DFT results

[PBEsol] trigonal SrSnV2O8 (P-3m1, no. 164), -4.5% equibiaxial strain in (11-20): volume = 15 Å³ per atom
[WC] zinc-blende CdSe (F-43m, no. 216): volume = 28 Å³ per atom; vs measured: CdSe (P63mc): volume 28.05 Å³/atom (diffraction)
[vdW-DF3-opt2] monoclinic Ba2Sr2CaO5 (Cm, no. 8): volume = 18 Å³ per atom
[rVV10] trigonal Sn2ReMoS8 (P3m1, no. 156): volume = 21 Å³ per atom
[PBEsol] Nb3Co2Ga3 (P-62m): volume = 15 Å³ per atom
[SevenNet-l3i5 (machine-learned potential)] tetragonal Mn2As (P4/nmm, no. 129): volume = 14 Å³ per atom; vs measured: volume 14.86 Å³/atom (diffraction)
[r2SCAN] tetragonal Y2IrAgC (P4/mmm, no. 123): volume = 19 Å³ per atom
[PBEsol] rhombohedral In2GaAlSb4 (R3m, no. 160): volume = 32 Å³ per atom
[OFR2] TaCoGe (F-43m): volume = 15 Å³ per atom
[TM] orthorhombic ordered AlP0.5As0.5 (Pmc21, no. 26), external pressure of 6 GPa: volume = 20 Å³ per atom
[PBEsol] Ru2AuGa4 (I4/mmm): volume = 16 Å³ per atom
[rVV10] monoclinic ordered AgBr1.5Cl0.5 (Pm, no. 6): volume = 27 Å³ per atom
[HSE06] orthorhombic Mg2Pd2Al (Immm, no. 71): volume = 17 Å³ per atom
[LDA] rhombohedral BaSrPtGa (R3m, no. 160), external pressure of 2 GPa: volume = 30 Å³ per atom
[PBEsol] monoclinic Pd2Cl5F3 (Cm, no. 8), -1.2% equibiaxial strain in (001): volume = 18 Å³ per atom
[HSE06] Zr3Pd4As4 (I-42m): volume = 20 Å³ per atom
[PET-MAD-S 1.6 (machine-learned potential)] orthorhombic NbV4Ge (Cmmm, no. 65): volume = 14 Å³ per atom
[r2SCAN] monoclinic V4Ir (C2/m, no. 12): volume = 13 Å³ per atom
[AM05] cubic ordered MgTe0.25S0.75 (P-43m, no. 215): volume = 25 Å³ per atom
[HSE06] Pb2SiGe3 (Imm2): volume = 28 Å³ per atom
[r2SCAN+D3(BJ)] YFClI (R3m): volume = 25 Å³ per atom
[HSE06] orthorhombic Mn2FeNi (Pmm2, no. 25), external pressure of 6 GPa: volume = 10 Å³ per atom
[PET-OMAD-S (machine-learned potential)] monoclinic La2In2TeSe3 (Pm, no. 6): volume = 27 Å³ per atom
[PBEsol] wurtzite AlSb (P63mc), +1.5% biaxial strain in the (0001) plane: volume = 30 Å³ per atom; vs measured: unstrained AlSb (F-43m): volume 28.86 Å³/atom (diffraction)